Calculated properties

| Compound | Space group | System | Theory | Remark | Result | expt. |
|---|---|---|---|---|---|---|
| BiSbTe2S | R3m | - | optB86b-vdW | - | computed bandgap 0.17 eV | - |
| LuOsSi | Pnma | - | r²SCAN | - | magnetization M 0.00 μB per atom | - |
| tetragonal Ba-Mg-Hg compound BaMg₄Hg₅ | P4/mmm, tetragonal | - | r2SCAN+rVV10 | - | total solar absorptance of a smooth, flat surface 17 %; plasmonic figure of merit −ε′/ε″ at 633 nm 2.16; spectral reflectance at 633 nm 86 %; daylight transmittance at a film thickness of 10 nm 30 %; absolute reflectance anisotropy between polarizations at 633 nm 6 points | - |
| triclinic PtS₂Cl₆ | P1̄, triclinic | - | HSE06 | - | computed bandgap 3.07 eV | - |
| tetragonal NaSi₂BO₆ | P4₃2₁2, tetragonal | - | r2SCAN, of the electrons alone, at long wavelengths | - | refractive index 1.541; n_max − n_min 0.001 | - |
| monoclinic Cu₂GeS₃ | - | - | r2SCAN with independent particles and HSE06's gap | - | theoretical maximum solar cell efficiency for a film 50 nm thick 20.0 % | - |
| hexagonal lutetium platinum phosphide LuPtP | P6̄m2, hexagonal | - | r²SCAN | - | volume per atom 18.2 Å^3/atom | - |
| tetragonal ordered Mg₀.₂₅Hg₀.₅Zn₀.₂₅S | I4̄, tetragonal | - | HSE06 | - | computed bandgap 1.94 eV | - |
| monoclinic CsInPo₂ | C2/c, monoclinic | - | r2SCAN+rVV10 | - | magnetization M 0.00 μB per atom | - |
| cubic ordered Ba₀.₇₅Ca₀.₂₅Br₂ | P4̄3m, cubic | - | r2SCAN+rVV10 | - | volumetric mass density 4.20 g/cc; cohesive energy per atom 4.17 eV atom⁻¹ | - |
| ullmannite-type IrSbSe | - | temperature: 300 | r²SCAN | - | Γ_4ph/Γ_total of heat-carrying phonons at room temperature (r2SCAN, BTE) 2 %; phonon mean-free-path at a normalised accumulated thermal conductivity of 0.5 at room temperature (Peierls–Boltzmann equation, r²SCAN) 136.5 nm | - |
| tetragonal scandium ruthenium rhodium carbide Sc₂RuRh₅C | I4mm, tetragonal | - | r2SCAN, for the best-conducting or the mean polarisation | - | E_pl of the lowest plasmon mode (best-conducting or average polarization) 10.02 eV | - |
| tetragonal barium silver tin arsenide BaAg₂SnAs | I4mm, tetragonal | - | r2SCAN+rVV10 | - | volumetric mass density 7.31 g/cc; cohesive energy per atom 3.55 eV atom⁻¹; density of states at the Fermi level 0.254 per eV per atom | - |
| trigonal cadmium iodide CdI | P3̄m1, trigonal | - | optB86b-vdW | - | volume per atom 37.3 Å^3/atom | - |
| cubic Th₄Si₃As | Pm3̄m, cubic | - | r²SCAN | - | volumetric mass density 8.16 g/cc; ΔE vs. competing phases -6 meV/atom; cohesive energy per atom 6.04 eV atom⁻¹; density of states at the Fermi level 0.39 per eV per atom | - |
| monoclinic potassium lithium zirconium telluride K₂Li₂ZrTe₄ | C2/m, monoclinic | - | r²SCAN | - | enthalpy of formation -1.22 eV atom⁻¹ | - |
| GaSb-I | - | - | r²SCAN | - | computed direct band gap 0.42 eV | band gap = 0.67 eV |
| tetragonal thorium palladium germanide ThPd₂Ge₂ | P4/nmm, tetragonal | - | r²SCAN | - | enthalpy of formation -0.83 eV atom⁻¹ | - |
| LiZr3PO5 | P3m1 | - | HSE06 | - | computed bandgap 1.50 eV | - |
| tetragonal yttrium zirconium antimonide YZrSb | P4/nmm, tetragonal | - | r2SCAN+rVV10 | the magnetic order is undecided | site magnetic moment (max.) 0.14 Bohr magnetons; magnetization 0.08 T; abs((N_↑ − N_↓)/(N_↑ + N_↓)) at E_F 24 %; E(lowest non-FM order) − E(FM) 3 meV per magnetic atom | - |
| BiCdO2Br | Cmcm | - | r2SCAN+D4 | - | volumetric mass density 7.54 g/cc; ΔE vs. competing phases 48 meV/atom | - |
| NaPdGe | P4/nmm | - | r²SCAN | - | enthalpy of formation -0.40 eV atom⁻¹ | - |
| tetragonal LaBi₂O₄Cl | P4/mmm, tetragonal | - | HSE06 | - | computed direct band gap 2.76 eV | LaBi2O4Cl (P21/c): band gap = 2.79 eV (powder, optical absorption edge) |
| KP | P212121 | - | r2SCAN+rVV10 | - | Γ_4ph/Γ_total of heat-carrying phonons at room temperature (r2SCAN, BTE) 9 %; lattice contribution to the thermal conductivity at room temperature, maximized over direction (Boltzmann equation, r2SCAN functional) 1.72 W/m·K | - |